Calculated properties

Calculations on the neutral carbon self-interstitial in ordered Sn$_{0.125}$Si$_{0.875}$C in C2 (48-atom cell) with DFT-HSE06 (remark: doubtful) yield a calculated widest gap near the Fermi level of 0.937 eV. With r2SCAN+rVV10, we obtain for Ag substituting for Cd (site 2 of 6) in Cd3ZnS3Te in P1 (1 in 12) (remark: doubtful) a calculated widest gap near the Fermi level of 0.615 eV. Calculations on arsenic incorporated on the oxygen sublattice in AlZnNO in Pmc2$_1$ (1 in 8) with DD-RSH-CAM (remark: doubtful) yield a calculated widest gap near the Fermi level of 1.840 eV. With HSE06+D3(BJ), we obtain for I substituting for Se (site 8 of 8) in In5Ga3Se8 in Pm (1 in 16) a calculated widest gap near the Fermi level of 1.043 eV and a calculated gap between filled and empty levels of 0.000 eV. Calculations on a neutral Rb vacancy (next to 1 Au and 5 I) in Rb3AuI2 in I4/mmm (30-atom cell) with r2SCAN+D4 yield a calculated widest gap near the Fermi level of 3.264 eV and a calculated gap between filled and empty levels of 0.000 eV. Calculations on rhombohedral aluminum carbide with DFT (LDA) yield a calculated widest gap near the Fermi level of 1.332 eV and a calculated gap between filled and empty levels of 1.332 eV. Experimentally, it has a band gap of 2.3 eV (single crystal, optical absorption). Calculations on a neutral aluminum vacancy (site 1 of 2) in SnAl$_2$ZnO$_6$ in R3 (40-atom cell) with DFT-HSE06 yield a calculated widest gap near the Fermi level of 2.708 eV, a calculated gap between filled and empty levels of 0.860 eV, a net spin moment of the cell of 3 μB and a largest spin moment on one atom of 0.574 μB. Calculations on a neutral lead vacancy (next to 3 Se and 3 Te) in Pb$_3$SeTe$_2$ in P$\bar{1}$ (24-atom cell) with DFT-r2SCAN yield a calculated widest gap near the Fermi level of 1.053 eV and a calculated gap between filled and empty levels of 0.000 eV. With M05, we obtain for Al$_3$In$_3$As$_4$Sb$_2$ in Cm a calculated widest gap near the Fermi level of 1.508 eV and a calculated gap between filled and empty levels of 1.508 eV. With DFT-HSE06, we obtain for LaCoN3 in C2/m a calculated widest gap near the Fermi level of 1.362 eV and a calculated gap between filled and empty levels of 1.362 eV. Calculations on lithium niobate-type magnesium titanate with SCAN yield a calculated widest gap near the Fermi level of 3.851 eV and a calculated gap between filled and empty levels of 3.851 eV. Experiment gives MgTiO3 (R-3) a band gap of 3.7 eV (298 K). Calculations on BaLi$_2$CsBr$_5$ in P4/mmm with DFT-HSE06 yield a calculated widest gap near the Fermi level of 5.407 eV and a calculated gap between filled and empty levels of 5.407 eV. With DFT-HSE06, we obtain for Cd5ZnO6 in C2/m a calculated widest gap near the Fermi level of 1.043 eV and a calculated gap between filled and empty levels of 1.043 eV. Experimentally, Cd5ZnO6 (alloy, Fm-3m) has a band gap of 1.09 eV (film, ARPES). With DFT-PBEsol, we obtain for a neutral selenium vacancy (site 1 of 3) in Zn$_7$Se$_6$Te in Imm2 (28-atom cell) a calculated widest gap near the Fermi level of 1.012 eV and a calculated gap between filled and empty levels of 1.012 eV. Calculations on Zn$_5$MgS$_4$Se$_2$ in Cm with DFT-r2SCAN yield a calculated widest gap near the Fermi level of 2.474 eV and a calculated gap between filled and empty levels of 2.474 eV. With DFT-HSE06, we obtain for PbMg$_5$Ge$_6$O$_{18}$ in P1 (middle pair) a calculated widest gap near the Fermi level of 3.458 eV and a calculated gap between filled and empty levels of 3.458 eV.